Calculated properties

LaFeSi2 (Cmcm) by r2SCAN => net moment 0.00 μB/atom
tetragonal Ta4FeSi3 (I4/mcm) by r2SCAN => net moment 0.31 μB/atom
rhombohedral Rb4NaNp3Se8 (R-3m) by r²SCAN+rVV10 => net moment 0.62 μB/atom
beta-LiFePO4 by r²SCAN+U => net moment 0.00 μB/atom; vs expt.: LiFePO4 (orthorhombic olivine, Pnma): saturation moment per atom = 0.6286 μB (single crystal, in a saturating field, 5 K, pulsed-field magnetization)
monoclinic GdMoO5 (P2_1/c) by r2SCAN => net moment 0.00 μB/atom
monoclinic NaFe(PO4)F (C2/c) by r²SCAN+U => net moment 0.00 μB/atom
orthorhombic Ta3FeRu2 (Cmmm) by r2SCAN => net moment 0.35 μB/atom
orthorhombic Ba4RhIr2O10 (Cmc2_1) by r2SCAN => net moment 0.06 μB/atom
monoclinic La2CuGe (P2_1/m) by r2SCAN => net moment 0.00 μB/atom
monoclinic Rb2Cr2TiSe6 (C2/m) by r²SCAN+rVV10 => net moment 0.55 μB/atom
orthorhombic Ba4MnRuO8 (Cmmm) by r²SCAN+U => net moment 0.00 μB/atom
triclinic Fe2P2O7 (P-1) by r²SCAN+U => net moment 0.00 μB/atom
monoclinic Ag2PuBr8 (C2/m) by r²SCAN+rVV10 => net moment 0.00 μB/atom
cubic MnTiF6 (Fm-3m) by r²SCAN+U => net moment 0.00 μB/atom
monoclinic Cr(Se2O5)(HSeO3) (P2_1/c) by r²SCAN+U => net moment 0.00 μB/atom
trigonal NaPuVF6 (P-31c) by r²SCAN+U => net moment 0.89 μB/atom
rhombohedral AgBi2PdO6 (R3) by r2SCAN => net moment 0.10 μB/atom
tetragonal Co2ZnGa5 (P4_2/m) by r2SCAN => net moment 0.11 μB/atom
CaV2O(PO4)2 (Pnma) by r²SCAN+U => net moment 0.29 μB/atom
trigonal Cs3Na2PuCl9 (P-3m1) by r²SCAN+U => net moment 0.27 μB/atom
monoclinic Ba6In2O (P2_1/c) by r2SCAN => net moment 0.10 μB/atom
rhombohedral Hf3VFe8 (R3m) by r2SCAN => net moment 1.16 μB/atom
tetragonal Mn3FeN4 (I-42m) by r2SCAN => net moment 0.88 μB/atom
rhombohedral BaV(SO4)2 (R-3) by r²SCAN+U => net moment 0.25 μB/atom